Calculated properties

Mg5S2SeTe2 (R3m) by PET-OMat-S (machine-learned potential) → energy of formation -1.12 eV/atom
TiNi2P2 (I4/mmm) by DFT (LDA) → density of states within about 0.2 eV of the Fermi level 0.401 states/eV per atom
PdAl2F6 (Fm-3m) by SevenNet-l3i5 (machine-learned potential) → volume 12.4 Å³/atom
LuScAu2O6 (P2/m), +4.5% biaxial strain in the (100) plane by r²SCAN+SOC → volume 14.3 Å³/atom
antiperovskite Ca3PbO by DFT-r2SCAN → volume 22.6 Å³/atom; vs lab value: volume = 22.77 Å³/atom (diffraction)
ordered In0.8Al0.2Sb (R3m) by DFT-HSE06 → calculated smallest direct gap 0.570 eV, hole mass (harmonic mean over directions) 0.081 m_e
Hf2NbC2N (I4mm) by DFT (LDA) → density of states within about 0.2 eV of the Fermi level 0.287 states/eV per atom
CdZn3S2Se2 (Amm2) by DFT (LDA) → mean electron mass 0.11 m_e
GaTaO4 (gallium orthotantalate) (Cmmm) by DFT-r2SCAN → hole mass (harmonic mean over directions) 1.735 m_e, shear modulus (Hill average) 111.1 GPa, Young's modulus (Hill average) 285.5 GPa, Poisson's ratio (Hill average) 0.284, longitudinal speed of sound in a polycrystal 6.808 km/s
Zn3Ga3Te2SeI3 (P31m) by MS-PBEl (remark: doubtful: it includes the strain energy of another functional's geometry) → energy of formation -0.35 eV/atom
Zr2InB2 (Cmmm) by r²SCAN+SOC → volume 15.3 Å³/atom
NbNiGe (I4/mmm) by DFT (LDA) → density of states within about 0.2 eV of the Fermi level 0.708 states/eV per atom